We ran LDA on HfSn$_2$SiO$_8$ (space group Cmm2, no. 35) (remark: doubtful: it includes the strain energy of another functional's geometry) and found that its ΔE$_f$ is -2.65 eV/atom.
As measured, MnNi3 (Pm-3m) has a saturation moment per atom of 1.015 μB (ordered, annealed 3 weeks at 470 C, extrapolated to infinite field and 0 K, specific magnetization). When the Mn-Ni compound MnNi$_3$ (space group P4/mmm, no. 123) is calculated with r2SCAN, the magnetic moment per atom is 0.00 μ_B/atom.
In the lab, Ge2Sb2Te5 (P-3m1) shows a = 4.22, c = 17.17 Å (HCP) and a density of 6.35 g/cm³ (trigonal, single crystal, X-ray density). When trigonal Ge$_2$Sb$_2$Te$_5$ is calculated with rev-vdW-DF2, the unit-cell edge length a is 4.276 angstrom, the unit-cell parameter c is 17.12 angstrom, the density ρ is 6.291 g/cm3 and the mean nearest-neighbour (NN) spacing is 3.003 angstrom.
Experiment gives unstrained ScN (Fm-3m) a band gap of 0.9 eV. When scandium nitride (ScN) (space group P6$_3$mc, no. 186) (at the lattice parameters of InN) is calculated with PBEsol, the theoretical E$_g$ is 2.76 eV.
We ran LDA on ordered AlAs$_{0.5}$P$_{0.5}$ (space group P$\bar{4}$m2, no. 115) and found that its ε$_s$ is 11.0.
Experimentally, Si0.5Ge0.5 (diamond-type random alloy, Fd-3m) has a highest zone-centre phonon of 490 cm⁻¹ (film, 300 K, Raman scattering). When 2H-Si$_{0.5}$Ge$_{0.5}$ (+2.4% strain along [11$\bar{2}$0], no Poisson relaxation) is calculated with BLYP (remark: without LO-TO splitting), the top zone-centre optical mode is 375 cm⁻¹.
We ran HSE06@PBE on a sheet of GaTe and found that its VBM depth below vacuum is 5.39 eV.
We ran HSE06 on a two-dimensional crystal of tin molybdenum telluride (SnMoTe$_4$) (remark: doubtful: this k-mesh is coarse for a metal) and found that its work function is 5.05 eV.
As measured, AlN (F-43m) has a highest zone-centre phonon of 646 cm⁻¹ (film, infrared spectroscopic ellipsometry). We ran PET-OMat-S (machine-learned potential) on w-AlN (uniaxially strained by -1.6% along [0001]) (remark: without LO-TO splitting) and found that its top zone-centre optical mode is 720 cm⁻¹.
We ran r2SCAN on a two-dimensional crystal of ordered W$_{0.25}$Mo$_{0.75}$O$_3$ (strained -2% along both in-plane axes) (remark: doubtful) and found that its energy difference ΔE with respect to the unstrained lattice is 9.806 meV per atom.
When ordered Ga$_{0.2}$Al$_{0.8}$Sb (space group R3m, no. 160) (ε$_{biax}$ = +1.5% in the (0001) plane) is calculated with PBE, the energy difference ΔE with respect to the unstrained lattice is 4.435 meV per atom and the mean in-plane stress σ$_∥$ (positive = tensile) is 1.548 GPa.
Experiment gives unstrained PbTe (Fm-3m) a volume of 33.61 Å³/atom (298 K, diffraction). We ran revPBE on B1 PbTe (uniaxially strained by +2% along [001]) and found that its volume per atom is 36.8 Å³ per atom.